Calculated properties

| compound | space group | case | theory | cell volume per atom [Å^3/atom] | lab value |
|---|---|---|---|---|---|
| ordered Sn0.5Ge0.5 | P6_3mc | - | PET-MAD-S 1.6 (machine-learned potential) | 29 | - |
| CuO | P4_2/mmc | biaxial ε∥ = +3%, (100) plane | PBEsol | 11 | unstrained CuO (C2/c): volume 10.13 Å³/atom (diffraction) |
| TiW3 | R-3m | - | PBEsol | 16 | - |
| ordered MgS0.5Se0.5 | P4/mmm | uniaxially strained by -0.75% along [110] | PBE | 20 | - |
| AlGaNAs | P3m1 | uniaxially strained by +3% along [1-100] | rev-vdW-DF2 | 17 | - |
| TaVSe4 | Cmmm | uniaxially strained by +1.5% along [001] | PBE | 23 | - |
| cubic TiSrO3 | Pm-3m | - | r²SCAN | 12 | volume 11.91 Å³/atom (diffraction) |
| TaP | I4_1md | - | PBEsol | 15 | - |